Simulation summary

With DFT (PBEsol), we obtain for Ir₄Mo₂NbTaSi₄ (space group Pm) (-2.4% biaxial strain parallel to (001)) a mean atomic volume of 14 Å^3/atom.
With rigid-ion Morse (force field), we obtain for cubic TiBaO₃ (uniaxial strain ∥ [001]: -2%) a mean atomic volume of 13 Å^3/atom. In experiments on unstrained TiBaO3 (Pm-3m), the volume is 12.89 Å³/atom (diffraction).
With vdW-DF2, we obtain for intermetallic MgCu (space group P4mm) a mean atomic volume of 17 Å^3/atom.
Calculations on the lithium bismuth titanium oxide LiBiTi₂O₆ (space group R3) (+2% biaxial strain parallel to (0001)) with r2SCAN meta-GGA yield a mean atomic volume of 12 Å^3/atom.